Computed values

Task: estimate the PBEsol result for stannite Cu₂HgGeS₄ (biaxial ε∥ = +0.5%, (110) plane) (remark: without LO-TO splitting).
Answer: highest zone-center phonon frequency 364 cm-1

Task: estimate the PBEsol result for Y₃As₂Bi (P-3m1) (biaxial ε∥ = -1.6%, (0001) plane) (remark: without LO-TO splitting).
Answer: highest zone-center phonon frequency 205 cm-1

Q: What does PET-OMat-S (machine-learned potential) give for zinc molybdate (I4₁/a) (at p = 4 GPa) (remark: without LO-TO splitting)?
A: The highest zone-center phonon frequency is 788 cm-1.
Experimentally, ZnMoO4 (P2/c) at ambient pressure has a highest zone-centre phonon of 878 cm⁻¹ (powder, FT-Raman).

Task: estimate the r2SCAN result for NbS (I41md) (remark: without LO-TO splitting).
Answer: highest zone-center phonon frequency 378 cm-1

Q: What does HSE06 give for TaNi₅ (P-62m) (-4.5% [0001] uniaxial strain) (remark: without LO-TO splitting)?
A: The highest zone-center phonon frequency is 337 cm-1.

Task: estimate the r2SCAN result for In₅N₂As₃ (Imm2) (remark: without LO-TO splitting).
Answer: highest zone-center phonon frequency 535 cm-1

Q: What does GAM give for Ga₃Al₃P₂Sb₄ (P3m1) (+1.5% [11-20] uniaxial strain) (remark: without LO-TO splitting)?
A: The highest zone-center phonon frequency is 408 cm-1.

Q: What does HSEsol give for CuAgIn₄ (P4/mmm) (remark: without LO-TO splitting)?
A: The highest zone-center phonon frequency is 171 cm-1.